Calculated properties

Calculations on CsRbTiCl6 (F-43m) with SevenNet-l3i5 (machine-learned potential) yield an isotropic aggregate VP of 2.313 km/s, a transverse acoustic velocity vT in polycrystalline form of 1.208 km/s and a θD from elastic constants of 127.5 K.

With r²SCAN, we obtain for W2TiVSe8 (Cmm2) a volume of 21.8 Å^3/atom.

With GGA-PBE, we obtain for YLuO3 (P3m1) (+3% biaxial strain in the (0001) plane) (remark: without LO-TO splitting) a maximum zone-center phonon frequency (no LO-TO splitting) of 480 cm-1.

With GLLB-SC, we obtain for a sheet of BiSbSe3 an effective mass of electrons of 0.15 m0.

Calculations on CsAuF2 (R-3m) with PET-MAD-S 1.6 (machine-learned potential) (remark: without LO-TO splitting) yield a maximum zone-center phonon frequency (no LO-TO splitting) of 218 cm-1.

Calculations on Ti2NF2Cl (Pmmm) (-3% uniaxial strain along [010]) with GGA-PBEsol yield a DOS near EF (about ±0.2 eV) of 0.449 states/eV per atom and a tension-positive uniaxial stress of -13.00 GPa.

When Ag2O (Pn-3m) is measured, the highest zone-centre phonon is 540 cm⁻¹ (powder, 300 K, far-infrared absorption). With GGA-PBE, we obtain for cuprite-type silver(I) oxide (remark: without LO-TO splitting) a maximum zone-center phonon frequency (no LO-TO splitting) of 514 cm-1.

With MACE-MPA-0 (machine-learned potential), we obtain for GdY3Ni4Sb4 (P-43m) a VRH shear modulus G of 54.97 GPa, a VRH Young's modulus of 138.6 GPa, an elastic tensor component C11 of 183.5 GPa, an elastic tensor component C12 of 53.04 GPa, an elastic tensor component C44 of 49.02 GPa and a ν (Hill average) of 0.261.

With PET-OMat-S (machine-learned potential), we obtain for a sheet of AlCl3 (aluminium chloride) (+2% biaxial strain in its plane) a lowest zone-centre optic mode frequency (negative when imaginary) of 100.5 cm-1.

With RPBE, we obtain for ScIn2AlO6 (R3) (-1% uniaxial strain along [0001]) a calculated band-gap energy of 2.80 eV.

In experiments on BaCl2 (Pnma), the volume is 29.24 Å³/atom (diffraction). With PET-MAD-S 1.6+D3(BJ) (machine-learned potential), we obtain for orthorhombic barium chloride (Pnma) a volume of 29.1 Å^3/atom.

With GGA-PBE, we obtain for CdGaGeH (P3m1) a calculated band-gap energy of 0.00 eV.

With GGA-PBE, we obtain for KLaZr2O6 (Pmm2) (at 4 GPa) a calculated smallest direct gap of 3.446 eV.

With SevenNet-0 (machine-learned potential), we obtain for TiSiC2 (P63mc) a bulk modulus of 187 GPa.

With r²SCAN, we obtain for BaPbSn2O6 (Amm2) a volume of 14.0 Å^3/atom.

Calculations on PtAl2 (platinum dialuminide) (Fm-3m) (on the lattice of PtIn2) with LDA yield a DOS near EF (about ±0.2 eV) of 0.446 states/eV per atom and an average vF of 9.355 10⁵ m/s.